Computed values

Calculations on Na2CdSiSe4 [I-42m] with WC yield a formation energy of -0.7 eV per atom.
Experiment gives unstrained NiTiO3 (R-3) a saturation moment per atom of 0.446 μB (in a saturating field, 1.5 K, pulsed-field magnetisation). Calculations on ilmenite NiTiO3 [R-3] (+2% uniaxial strain along [0001]) with LDA+U yield a magnetic moment of 0.4 μB per atom.